First-principles data

compound  symmetry  system  measured  functional  remark  result
Rb3AuBr2  I4/mmm  Cs on the Rb site (next to 4 Au and 2 Br), substitution level 1/15  -  r²SCAN  -  calculated largest Eg near the Fermi energy 3.218 eV; calculated E_LUMO − E_HOMO 3.218 eV
LaO2  Immm  -  -  DD-RSH-CAM  -  calculated largest Eg near the Fermi energy 6.115 eV; calculated E_LUMO − E_HOMO 6.115 eV
KYSiS4  P2_1  -  -  DD-RSH-CAM  -  calculated largest Eg near the Fermi energy 4.736 eV; calculated E_LUMO − E_HOMO 4.736 eV
Zn4STe3  P1  -  -  PBEsol+D3(BJ)  -  calculated largest Eg near the Fermi energy 0.930 eV; calculated E_LUMO − E_HOMO 0.930 eV
Ag3MnP2O8  P-1  neutral O vacancy (site 1 of 4), 42-atom cell  -  PBE0  -  calculated largest Eg near the Fermi energy 2.714 eV; calculated E_LUMO − E_HOMO 2.714 eV; total spin moment ms of the cell 12 μB; largest local spin magnetic moment μ_spin 4.258 μB
Sr3CaIrO6  R-3c  N on the O site, substitution level 1/24  -  HISS  doubtful: the cell isn't fully relaxed  calculated largest Eg near the Fermi energy 2.351 eV; calculated E_LUMO − E_HOMO 2.351 eV; total spin moment ms of the cell 5 μB; largest local spin magnetic moment μ_spin 0.699 μB
sodium hexatitanate  C2/m  Cd on the Na site, substitution level 1/4  undoped Na2Ti6O13 (C2/m): band gap 3.5 eV (powder)  B3LYP  -  calculated largest Eg near the Fermi energy 3.299 eV; calculated E_LUMO − E_HOMO 1.533 eV; total spin moment ms of the cell 1 μB; largest local spin magnetic moment μ_spin 0.648 μB
zinc diphosphide  Pna2_1  Sb on the P site (site 1 of 2), substitution level 1/16  undoped ZnP2 (β): band gap 1.6 eV (single crystal, direct, forbidden transition, E perpendicular to c, optical absorption)  r2SCAN+rVV10  -  calculated largest Eg near the Fermi energy 1.259 eV; calculated E_LUMO − E_HOMO 1.259 eV
Ge5Si7  P-4m2  Sn on the Si site (site 1 of 4), substitution level 1/28  -  HSE06  -  calculated largest Eg near the Fermi energy 0.925 eV; calculated E_LUMO − E_HOMO 0.925 eV
M-yttrium tantalate  C2/c  Ga on the Ta site, substitution level 1/4  undoped YTaO4 (C2/c): band gap 5.0 eV (transmittance)  AM05  -  calculated largest Eg near the Fermi energy 3.936 eV; calculated E_LUMO − E_HOMO 0.070 eV
In2GaBAs4  Pmm2  N substituting for As (next to 2 B), 1 in 16  -  PBEsol+D3  -  calculated largest Eg near the Fermi energy 0.313 eV; calculated E_LUMO − E_HOMO 0.000 eV
CsRb3Cu2P2  Pm  -  -  rev-vdW-DF2  -  calculated largest Eg near the Fermi energy 0.872 eV; calculated E_LUMO − E_HOMO 0.872 eV
Al4GeSiO10  Amm2  neutral O vacancy (site 5 of 6), 48-atom supercell  -  r²SCAN  -  calculated largest Eg near the Fermi energy 4.309 eV; calculated E_LUMO − E_HOMO 4.309 eV
chalcopyrite copper aluminum disulfide  -  Cr on the Cu site, substitution level 1/10  undoped CuAlS2 (I-42d): band gap 3.35 eV  r²SCAN  -  calculated largest Eg near the Fermi energy 1.375 eV; calculated E_LUMO − E_HOMO 1.375 eV
SrLa2RuO6  R-3  Cl on the O site, substitution level 1/24  -  evGW0@r2SCAN  doubtful  calculated largest Eg near the Fermi energy 1.480 eV; calculated E_LUMO − E_HOMO 1.480 eV
ZnAs2  I4122  -  ZnAs2 (P21/c): band gap 0.92 eV  TPSS  -  calculated largest Eg near the Fermi energy 0.413 eV; calculated E_LUMO − E_HOMO 0.413 eV